Zr2TiN3(103) [Immm]; r2SCAN+rVV10; electron work function 2.3 eV
ZrTiGe(001) [I4/mmm]; r2SCAN meta-GGA; electron work function 3.1 eV
Ba3Sn2(11-20) [R-3]; r2SCAN+rVV10; electron work function 2.2 eV
SrRu2O8 [R-3]; r2SCAN meta-GGA; volume per atom 16 Å³ per atom
Ba3P2 [I-42d]; r2SCAN+rVV10; volume per atom 35 Å³ per atom
La3InO6 [Ia-3]; HSE06 hybrid DFT; theoretical min. direct gap 3.33 eV
K2NiF4-type Rb2MgF4 [I4/mmm]; HSE06 hybrid DFT; theoretical min. direct gap 8.74 eV
Cu3InSb2 [Cmcm]; r2SCAN+rVV10; ρ_calc 8.15 g/cm3; decomposition energy (negative if stable) 59 meV atom⁻¹; cohesive energy 3.45 eV/atom; density of states at the Fermi energy 0.29 per eV per atom
Nd3Ni3Bi4 [I-43d]; r2SCAN meta-GGA; ρ_calc 10.09 g/cm3; decomposition energy (negative if stable) 70 meV atom⁻¹; density of states at the Fermi energy 0.71 per eV per atom
Ti2CdC(10-10) [P63/mmc]; r2SCAN meta-GGA; electron work function 3.9 eV
CrMn8Ni9Al18(010) [C2/m]; r2SCAN meta-GGA; surface energy γ 1.8 J/m²
Bi3Ta12WO36 [P1]; r2SCAN meta-GGA; ρ_calc 8.83 g/cm3; decomposition energy (negative if stable) 84 meV atom⁻¹; cohesive energy 6.83 eV/atom
PaOs3 [Pm-3m]; r2SCAN+rVV10; volume per atom 16 Å³ per atom
Gd15Bi16InO48 [R3]; r2SCAN meta-GGA (remark: the magnetic order is undecided); maximum on-site magnetic moment 6.85 μ_B; magnetisation μ_0M 0.06 T; energy of the lowest non-ferromagnetic order relative to the ferromagnetic state -3 meV per magnetic atom
BaPd2Zn2(102) [I4/mmm]; r2SCAN meta-GGA; surface energy γ 0.8 J/m²
Hg3SeS2 [Cc]; r2SCAN meta-GGA; ρ_calc 7.59 g/cm3; decomposition energy (negative if stable) 25 meV atom⁻¹; cohesive energy 1.86 eV/atom
HfCu2 [P6/mmm]; r2SCAN meta-GGA; volume per atom 15 Å³ per atom
Be15HgGe16P32 [P-4]; HSE06 hybrid DFT; theoretical bandgap energy 1.6 eV
Sr5Ga6O14 [P21/c], Sn on Ga's site; r2SCAN, against HSE06's band edges; depth of the impurity donor level below the bottom of the conduction band 1.06 eV; depth of the deepest CTL from the closest band edge 1.06 eV
ZrTiAs(114) [I4/mmm]; r2SCAN meta-GGA; surface energy γ 1.9 J/m²
CsEuAsSe3 [P21/c]; r2SCAN+rVV10; volume per atom 31 Å³ per atom
Ca12(SeO)(O2)5F12 [P1]; r2SCAN meta-GGA; bulk elastic modulus 84 GPa
antifluorite Na2S [Fm-3m]; r2SCAN+rVV10; volume per atom 23 Å³ per atom [experiment: volume 23.39 Å³/atom (diffraction)]
Bi2Mn13Ga4Si2O28 [C2/m]; r2SCAN+U; surface oxygen vacancy formation energy 4.61 eV
Sc2Ni6Ge(001) [C2/m]; r2SCAN meta-GGA; ΔE_ads of undissociated CO2 at the r²SCAN level -2.12 eV
Cu3VO6(120) [Cmc21]; r2SCAN+U (remark: perhaps lowered by a distortion); surface energy γ 0.5 J/m²
low quartz (SiO2), substitutional N on the O site; the study of a defect (r2SCAN, along one configuration coordinate); defect emission linewidth (FWHM) at T = 300 K 0.85 eV; Huang–Rhys parameter S of the defect center 12.2
NdCu2Sn2 [C2/m]; r2SCAN+rVV10; bulk elastic modulus 92 GPa
MgVO3 [Cmcm], bands: r2scan; constrained RPA (on r2SCAN's bands without spin); on-site Coulomb repulsion U in the frontier d bands from constrained RPA 3.9 eV; U/W for the frontier d manifold in the constrained random-phase approximation 5.24; interionic electron-transfer cost normalised to the hopping-induced spread of the orbitals 5.13
Ca2Zr3O8 [C2/m], neutral Zr vacancy, Zr-rich; r2SCAN meta-GGA; E_f 14.6 eV
NaSmO2 [I41/amd]; HSE06 hybrid DFT (remark: 4f levels left out); theoretical min. direct gap 5.28 eV
Mg7CdZn56O64 [Cm]; r2SCAN meta-GGA; ρ_calc 5.43 g/cm3; decomposition energy (negative if stable) 14 meV atom⁻¹; cohesive energy 3.93 eV/atom